PBEsol+DMFT run on GdCuMnGe2 (I-4m2), -3.6% biaxial strain in the (100) plane (remark: 4f levels left out) finished: calculated band-gap energy = 0.0 eV
HSE06 hybrid DFT run on BeGeP2 (I-42d) finished: average volume per atom = 17 Å³ per atom
r2SCAN meta-GGA run on HfPdSi (P-62m) finished: average volume per atom = 16 Å³ per atom; vs experiment: HfPdSi (Pnma): volume 16.05 Å³/atom (diffraction)
HSE06 hybrid DFT run on orthorhombic In2SnTeO8 (Cmmm), at a pressure of 6 GPa finished: calculated band-gap energy = 2.8 eV